With DFT-r2SCAN, we obtain for orthorhombic BaSrF₂Cl₂ (Imma) (+1.5% uniaxial strain parallel to [001]) a volume of 22 Å3/atom.
With PET-OMat-S (machine-learned potential), we obtain for Fe3O4 (Fd-3m) (-0.8% biaxial strain in the (110) plane) (remark: not the ground state) a volume of 11 Å3/atom. As measured, unstrained Fe3O4 (Fd-3m) has a volume of 10.54 Å³/atom (12 K, diffraction).
Calculations on cubic LiRuCd₂ (Fm3̄m) with DFT-PBE (remark: doubtful) yield a mass density of 8.063 g/cm^3.
With DFT-r2SCAN, we obtain for monoclinic SiGe₃O₈ (C2) (+3% [100] uniaxial strain, lateral dimensions fixed) an effective mass of electrons of 0.50 m_0.
With DFT-r2SCAN, we obtain for orthorhombic LiBiTeO₆ (Imma) a calculated band-gap energy of 0.8 eV.
Calculations on hexagonal NaAuAs (P6₃/mmc) with DFT-PBE yield a N(E) within ~0.2 eV of E_F of 0.611 states/eV per atom.
With DFT-r2SCAN, we obtain for trigonal Ge₅C₃ (P3m1) (at 8 gigapascals) a lattice parameter along the a axis of 3.416 Å, a unit cell dimension c of 11.51 Å, a mass density of 5.700 g/cm^3, a nearest-neighbor distance averaged over all atoms of 1.972 Å, a min. Ge–1NN distance of 1.902 Å and a d_max from Ge to its first coordination shell of 2.418 Å.
Calculations on orthorhombic Cd₃MnSe₄ (Pmm2) with r2SCAN+rVV10 (remark: doubtful: it includes the strain energy of another functional's geometry) yield a formation enthalpy of -0.8 eV atom⁻¹.
With MACE-MPA-0 (machine-learned potential), we obtain for tetragonal ZrNb₂N₃ (I4/mmm) a formation enthalpy of -1.2 eV atom⁻¹.
With DFT-PBE, we obtain for PtPdNi2Si4 (Pm) (-3.6% biaxial strain in the (010) plane, other dimensions held) a calculated band-gap energy of 0.0 eV.
With WC, we obtain for monoclinic Hf₃ZrS₈ (P2/m) a direction-averaged hole mass m_h (harmonic mean) of 0.619 m_0.
Calculations on monoclinic Ta₂CrMoP₄ (Pm) with PET-OMat-S (machine-learned potential) yield a volume of 15 Å3/atom.